Calculated properties

Na3Bi (space group P-3c1), (0001) surface, 14.4 Å film by r2SCAN+D4 -> ionisation energy 2.85 eV
BaSbAs (space group P3m1), substitutional silicon on the arsenic site, 1 in 9 by r²SCAN -> DOS near E_F (about ±0.4 eV) 0.339 states/eV per atom
ZnVO₃ (space group Cmcm), (010) surface plane, 20.3 Å film by GGA-PBEsol -> net magnetization 0.20 μB per atom
Co₃Ni (space group I4/mmm), substitutional zinc on the cobalt site (site 2 of 2), 1 in 24 by GGA-PBEsol -> DOS near E_F (about ±0.4 eV) 1.068 states/eV per atom, spin polarization around the Fermi energy -63.28 %, total magnetization of the cell 42.15 μB, largest local magnetic moment (spin contribution) 1.701 μB
Ba₂ZnGa₄Ge₃ (space group P4̄m2), neutral gallium-site vacancy (site 2 of 3), 30-atom cell, from the pure elements by r2SCAN+SOC -> formation energy E_f 0.06 eV
AgAl (space group I4mm), neutral silver-site vacancy (site 4 of 4), 24-atom cell by LDA -> DOS near E_F (about ±0.4 eV) 0.372 states/eV per atom
SnGe₈Si₃ (space group Pm), neutral silicon antisite on the germanium site (site 8 of 8), 24-atom cell by Hartree-Fock+SOC -> calculated largest eigenvalue gap in the neighborhood of the Fermi level 5.800 eV, calculated occupied-unoccupied gap 5.800 eV
Hf₄AlP (space group P4/mcc), (101) surface plane, 8.2 Å film by HSE (remark: doubtful: it includes the strain energy of another functional's geometry) -> specific surface energy 2.06 J m⁻²
MgGa₂GeN₄ (space group I4̄2m), (100) surface plane, 4.6 Å film by HSE12 -> ionisation energy 6.39 eV
NiSiP₂ (space group P3m1), substitutional tin on the silicon site, 11.1% Sn by PBEsol+DMFT -> maximum long-time d-shell magnetic moment in the paramagnetic phase 0.076 μB, maximum short-time (τ = 0) d-shell moment 1.017 μB
Fe2O3 (space group R-3c) by GGA-PBEsol -> DOS near E_F (about ±0.2 eV) 0.799 states/eV per atom, spin polarization around the Fermi energy -98.01 %, largest local magnetic moment (spin contribution) 0.933 μB; vs measured: ordered moment 5 μB (α, corundum, for Fe, approximate, neutron diffraction)
Ag₂CdSnSe₄ (space group Fmm2) by WC -> calculated bandgap 0.00 eV
15R-silicon carbide (space group R3m), substitutional lead on the silicon site (site 5 of 5), 1 in 35 by DD-RSH-CAM -> calculated largest eigenvalue gap in the neighborhood of the Fermi level 3.194 eV, calculated occupied-unoccupied gap 3.194 eV; vs measured: undoped SiC (15R, R3m): band gap 2.99 eV (indirect)
Pd₃AuTe₈ (space group C2/m) by GGA-PBEsol -> DOS near E_F (about ±0.4 eV) 0.499 states/eV per atom
wolframite-type magnesium molybdate, (001) surface plane, 4.9 Å film by HISS -> calculated bandgap 6.18 eV; vs measured: bulk MgMoO4 (C2/m): band gap 4.97 eV (single crystal, optical absorption edge)
InGaAl₂O₆ (space group R3m), substitutional magnesium on the gallium site, 1 in 4 by DD-RSH-CAM (remark: doubtful) -> calculated largest eigenvalue gap in the neighborhood of the Fermi level 3.189 eV
V₅Al₃ (space group I4̄m2), (100) surface plane, 3.7 Å film by HSE -> work function φ 4.07 eV
cubic perovskite cesium cadmium bromide (space group Pm3̄m) by HSE06@PBE -> calculated bandgap 1.75 eV; vs measured: CsCdBr3 (P63/mmc): optical gap 4.1 eV (experimental value quoted from earlier work)
AlBN2 (space group Pc), (010) surface, 16.9 Å film by r²SCAN -> specific surface energy 2.42 J m⁻²
ZrPd3 (space group I4/mmm), (100) surface, 5.9 Å film by r2SCAN+rVV10 (remark: doubtful: it includes the strain energy of another functional's geometry) -> specific surface energy 2.32 J m⁻²
Mg3Ni4P4 (space group C2/m), neutral B interstitial, 33-atom cell by GGA-PBEsol -> DOS near E_F (about ±0.4 eV) 0.391 states/eV per atom
Ga₅Al₃N₆As₂ (space group P3m1), substitutional germanium on the arsenic site (next to 4 Ga), 1 in 6 by HSE12s -> DOS near E_F (about ±0.4 eV) 0.075 states/eV per atom
Sr2CuO2Cl (space group R-3m), N substituting for O, 1 in 8 by r²SCAN -> substitutional energy 4.87 eV
Sn₂SSe₃ (space group P1̄), sheet, 1 layer by optB88-vdW -> ionisation energy 6.33 eV
Cd8S5Te3 (space group Cm), neutral S vacancy (site 4 of 5), 32-atom cell, from the pure elements by rev-vdW-DF2 (remark: doubtful: it includes the strain energy of another functional's geometry) -> formation energy E_f 2.65 eV
NbMoCo₄ (space group P3̄m1), (101̄0) surface plane, 8.1 Å film by r²SCAN (remark: doubtful) -> largest local magnetic moment (spin contribution) 1.737 μB
Y₂Sc₄AlN₇ (space group R3̄m), neutral lithium interstitial, 42-atom cell, from the pure elements by AM05 (remark: doubtful: it includes the strain energy of another functional's geometry) -> formation energy E_f 1.76 eV
Hf5NbRu6 (space group Immm) by GGA-PBEsol -> DOS near E_F (about ±0.4 eV) 0.545 states/eV per atom
In3Al2PSb4 (space group R3m), (11-20) surface, 4.4 Å film by PBEsol+D3 (remark: doubtful: it includes the strain energy of another functional's geometry) -> specific surface energy 0.58 J m⁻²
W₂CoPt₅ (space group Amm2) by EAM (force field) -> transverse acoustic velocity v_T in polycrystalline form 1.452 km/s, Debye temperature from elastic wave velocities 197.4 K
TaMoN₂ (space group P3̄m1), (112̄0) surface plane, 8.6 Å film by mBEEF (remark: doubtful: it includes the strain energy of another functional's geometry) -> specific surface energy 2.31 J m⁻²
TiRu4Al3 (space group I4/mmm), neutral Al vacancy (site 1 of 2), 32-atom cell, from the pure elements by PET-MAD-S 1.6 (machine-learned potential) -> formation energy E_f 5.02 eV